First-principles data

Within DFT-PBEsol, B3 C1 Lu2 in No. 44 is found to have an elastic Debye temperature of 653.8 K.
Within DFT-r2SCAN, HfAu2 in I4/mmm is found to have an energy of formation of -0.60 eV per atom.
Within DFT (LDA), Cu6In2N in Fm-3m is found to have a lowest optical phonon at the zone centre (negative if imaginary) of 56.93 cm⁻¹.
Within DFT-HSE06, Ac1 Ag2 Sc1 Se4 in No. 10 is found to have a volume of 25.4 Å³ per atom.
Au1 Ga1 Li1 Sc1 in No. 216 was studied in DFT-PBEsol, where its energy of formation equals -0.68 eV per atom.
Within AM05, Au1 Ca1 Si2 in No. 194 is found to have an energy of formation of -0.33 eV per atom.
Within DFT-HSE06, Ti2TaAl5 in Pmmm is found to have a density of states within about 0.2 eV of the Fermi level of 0.252 states/eV per atom.
Be1 Cd1 Mg2 Te4 in No. 111 was studied in SevenNet-l3i5 (machine-learned potential), where its volume equals 31.9 Å³ per atom.
Within DFT-r2SCAN, Au1 In1 Zr1 in No. 216 (-0.75% biaxial strain in the (111) plane) is found to have a calculated band gap of 0.56 eV.
Ge3 Pb1 in No. 115 was studied in DFT-r2SCAN, where its density of states within about 0.2 eV of the Fermi level equals 0.080 states/eV per atom.
Within HSE12s, In1 Sn1 Zn6 in No. 187 (remark: doubtful) is found to have a density of states within about 0.2 eV of the Fermi level of 0.282 states/eV per atom.
Ag2 Hg1 Se3 Si1 Te1 in No. 8 was studied in PET-OMat-S (machine-learned potential) (remark: without LO-TO splitting), where its top optical phonon equals 373 cm⁻¹.
Within DFT-r2SCAN, As2 K1 Pt2 in No. 139 is found to have a density of 8.330 g/cm³, a mean distance to the nearest neighbour of 2.711 Å, a lattice constant a of 4.378 Å, a lattice constant c of 12.04 Å and a mean distance from the Pt site to its 4 nearest neighbours of 2.490 Å.
Experimentally, unstrained Ge1 Mg1 P2 (sphalerite, F-43m) has a band gap of 2.0 eV. Within EV93, Ge1 Mg1 P2 in No. 115 (-0.5% uniaxial strain along [100]) is found to have a calculated smallest direct gap of 0.740 eV.
In the lab, unstrained V2MoO8 (Cmm2) shows a volume of 13.18 Å³/atom (diffraction). Within DFT-HSE06, V2MoO8 in Cmm2 (-1% uniaxial strain along [001]) (remark: doubtful: it relaxed to a cell whose proportions differ from the given one's by over 8%) is found to have a volume of 14.1 Å³ per atom.
Mg2V2O7 in P-1 (+1.6% uniaxial strain along [100], other dimensions held) was studied in DFT-r2SCAN, where its lowest optical phonon at the zone centre (negative if imaginary) equals 64.74 cm⁻¹, its mean electronic relative permittivity equals 3.744 and its long-wavelength refractive index (mean over directions) equals 1.935.
Within DFT-HSE06, 1T-PtTe₂ (+0.5% uniaxial strain along [11-20]) (remark: without LO-TO splitting) is found to have a top optical phonon of 176 cm⁻¹.
Al2 As3 P1 Sr3 in No. 5 (+1.2% uniaxial strain along [100]) was studied in DFT-HSE06, where its calculated band gap equals 1.84 eV.
Experimentally, Cu2Sb (P4/nmm) has a formation enthalpy of -12 kJ/mol, or -0.04 eV/atom (thermochemical compilation). Cu2Sb in P4/nmm was studied in DFT-HSE06, where its energy of formation equals -0.05 eV per atom.
ordered GaP₀.₂₅As₀.₂₅Sb₀.₅ in No. 25 was studied in PET-OMat-S (machine-learned potential), where its elastic Debye temperature equals 286.1 K.
Ge4 Hf1 Mo1 in No. 12 was studied in HSE03, where its volume equals 16.4 Å³ per atom.
Within DFT-r2SCAN, Br6 Cs1 Li1 Rb1 Rh1 in No. 156 (remark: doubtful) is found to have a hole mass (harmonic mean over directions) of 2.660 m_e.
Within r2SCANh, Ga2 O6 Pb3 in No. 139 is found to have a calculated smallest direct gap of 2.563 eV.
Within DFT-PBEsol, As1 Br4 I1 Sn4 in No. 8 is found to have a bulk modulus of 17 GPa.